Simulation summary

formula & space group & case & observed & theory & result \\
\hline
CdInAlO$_4$ & R3m & - & - & DFT (PBEsol) & a-axis lattice constant 3.321 Å; c-axis length 27.00 Å \\
Zn5S4Se & I-4 & - & - & DFT (PBE) & a-axis lattice constant 8.699 Å; c-axis length 5.503 Å \\
Mg$_2$AsI & P3m1 & lithium-on-magnesium substitution (Li$_\text{Mg}$) (3-fold site), -0.75% biaxial strain in the (0001) plane (indexed on the ordered cell), 1 in 18 & - & DFT (PBEsol) & a-axis lattice constant 4.390 Å; c-axis length 7.412 Å; average bond length at the dopant site (3 nearest neighbors) 2.475 Å; change in average atomic volume -0.011 % \\
δ′-Ti$_2$N & - & hydrogen-on-nitrogen substitution (H$_\text{N}$), 1 out of 10 & - & DFT (PBE) & a-axis lattice constant 4.143 Å; c-axis length 8.831 Å; average bond length at the dopant site (6 nearest neighbors) 2.097 Å; change in average atomic volume -0.635 % \\
Sr & - & (10$\bar{1}$0)-oriented film, roughly 7 angstroms thick & - & DFT (PBEsol) & a-axis lattice constant 4.175 Å; cell length b 6.923 Å; average nearest-neighbor distance 4.062 Å; geometric thickness (center to center of the outermost atoms) 4.788 Å \\
monteponite (CdO) & - & - & a = 4.7 Å, density 8.15 g/cm³ (293 K, crystalline) & DFT (PBEsol) & a-axis lattice constant 4.707 Å; mass density 8.178 g/cc; average nearest-neighbor distance 2.354 Å; average distance between Cd and its 6 nearest neighbours 2.354 Å \\
Hf$_3$Si$_3$N$_8$ & R$\bar{3}$m & - & - & DFT (PBE) & a-axis lattice constant 5.921 Å; c-axis length 15.19 Å \\
HfWO$_4$ & P4/mmm & - & - & DFT (PBEsol) & a-axis lattice constant 3.533 Å; c-axis length 4.857 Å; mass density 11.68 g/cc; average nearest-neighbor distance 2.126 Å; shortest interatomic distance 2.117 Å \\
In$_3$NAsSb & P3m1 & - & - & DFT (PBE) & a-axis lattice constant 4.172 Å; c-axis length 10.65 Å \\
ZrTiSi2 & Pmn21 & under -3% of biaxial strain in the (001) plane (on the ordered crystal's own axes) & - & DFT (PBE) & a-axis lattice constant 3.616 Å; cell length b 6.568 Å; c-axis length 5.266 Å \\
InGaS$_3$ & R3c & - & - & r2SCAN meta-GGA & a-axis lattice constant 6.386 Å; c-axis length 17.16 Å \\
L12 MnPt3 & Pm-3m & Cu substituting for Mn, 1 in 8 & - & DFT (PBE) & a-axis lattice constant 3.922 Å; average bond length at the dopant site (12 nearest neighbors) 2.773 Å; change in average atomic volume -0.437 % \\
MgZn$_2$O$_3$ & P3m1 & hydrogen-on-oxygen substitution (H$_\text{O}$) (next to 3 Mg and 1 Zn), 1 out of 12 & - & r2SCAN meta-GGA & a-axis lattice constant 3.258 Å; c-axis length 7.890 Å; average bond length at the dopant site (4 nearest neighbors) 2.090 Å; change in average atomic volume 2.115 % \\
InGaO$_3$ & P6$_3$/mmc & tin-on-gallium substitution (Sn$_\text{Ga}$), 1 out of 6 & - & DFT (PBE) & a-axis lattice constant 3.408 Å; c-axis length 12.31 Å; average bond length at the dopant site (5 nearest neighbors) 2.062 Å; change in average atomic volume 3.420 % \\
Hf$_3$CN$_2$ & P2/m & - & - & r2SCAN meta-GGA & a-axis lattice constant 5.579 Å; cell length b 3.222 Å; c-axis length 7.880 Å \\
WTiSi$_2$ & P$\bar{6}$m2 & - & - & r2SCAN meta-GGA & a-axis lattice constant 2.961 Å; c-axis length 7.812 Å \\
α-cristobalite SiO$_2$ & - & - & a = 4.978, c = 6.948 Å (single crystal, single-crystal X-ray diffraction) & DFT (PBEsol) & a-axis lattice constant 5.044 Å; c-axis length 7.034 Å \\
L12 NbZn$_3$ & Pm$\bar{3}$m & cadmium-on-zinc substitution (Cd$_\text{Zn}$), 1 out of 24 & - & DFT (PBEsol) & a-axis lattice constant 3.897 Å; average bond length at the dopant site (12 nearest neighbors) 2.801 Å; change in average atomic volume 1.389 % \\
MgAl$_3$ & Cmmm & - & - & DFT (PBEsol) & a-axis lattice constant 5.815 Å; cell length b 8.164 Å; c-axis length 2.953 Å \\
GaAlSb2 & Pm & - & - & r2SCAN meta-GGA & a-axis lattice constant 7.538 Å; cell length b 4.359 Å; c-axis length 10.66 Å \\
ScAlN$_2$ & C2/m & - & - & DFT (PBE) & a-axis lattice constant 13.46 Å; cell length b 3.033 Å; c-axis length 6.043 Å; mass density 4.142 g/cc; average nearest-neighbor distance 2.097 Å; lattice angle β of the conventional cell 103.0 deg \\
HfNb$_2$CN$_2$ & P$\bar{3}$m1 & - & - & DFT (PBEsol) & a-axis lattice constant 3.150 Å; c-axis length 7.674 Å \\
Mg$_4$GeSnO$_8$ & P3m1 & lithium-on-magnesium substitution (Li$_\text{Mg}$) (site 2 of 2), 1 out of 8 & - & DFT (PBE) & a-axis lattice constant 6.173 Å; c-axis length 5.182 Å; average bond length at the dopant site (6 nearest neighbors) 2.376 Å; change in average atomic volume 2.442 % \\
ScTaN$_2$ & P6$_3$/mmc & - & a = 3.053, c = 10.569 Å (ScMN2-type (inverse MAX phase), powder X-ray diffraction) & DFT (PBE) & a-axis lattice constant 3.076 Å; c-axis length 10.63 Å \\
ScGaAl$_2$N$_4$ & P$\bar{4}$2m & germanium-on-aluminum substitution (Ge$_\text{Al}$), 1 out of 8 & - & DFT (PBEsol) & a-axis lattice constant 4.516 Å; c-axis length 4.585 Å; average bond length at the dopant site (4 nearest neighbors) 1.899 Å; change in average atomic volume 0.679 % \\
Ti$_2$AlN MAX phase & - & gallium-on-aluminum substitution (Ga$_\text{Al}$), with 12.5% gallium & - & r2SCAN meta-GGA & a-axis lattice constant 2.981 Å; c-axis length 13.60 Å; average bond length at the dopant site (12 nearest neighbors) 2.895 Å; change in average atomic volume -0.138 % \\
Sn$_3$S$_4$Se$_2$ & P$\bar{3}$m1 & - & - & PBE+D3(BJ) & a-axis lattice constant 3.725 Å; c-axis length 17.61 Å \\
AlGa$_3$O$_6$ & R3 & - & - & DFT (PBE) & a-axis lattice constant 5.001 Å; c-axis length 13.51 Å; mass density 5.656 g/cc; average nearest-neighbor distance 1.927 Å; average distance between Ga and its 6 nearest neighbours 2.030 Å \\
TiSbSe$_2$Te$_2$ & Pm & - & - & PBE+D3(BJ) & a-axis lattice constant 6.030 Å; cell length b 3.702 Å; c-axis length 7.013 Å; mass density 6.186 g/cc; average nearest-neighbor distance 2.659 Å; lattice angle β of the conventional cell 92.28 deg \\
KPd$_2$O$_3$ & R$\bar{3}$m & barium-on-potassium substitution (Ba$_\text{K}$), 1 out of 8 & - & r2SCAN meta-GGA & a-axis lattice constant 6.159 Å; c-axis length 18.28 Å; average bond length at the dopant site (6 nearest neighbors) 2.692 Å; change in average atomic volume 0.500 % \\
In$_2$Ga$_3$As$_5$ & Cm & - & - & r2SCAN meta-GGA & a-axis lattice constant 13.68 Å; cell length b 4.127 Å; c-axis length 10.13 Å; lattice angle β of the conventional cell 119.3 deg \\
MgCo$_2$ & P6$_3$/mmc & - & a = 4.859, c = 7.954 Å (C14) & DFT (PBEsol) & a-axis lattice constant 4.755 Å; c-axis length 7.752 Å; mass density 6.221 g/cc; average nearest-neighbor distance 2.484 Å; shortest interatomic distance 2.320 Å \\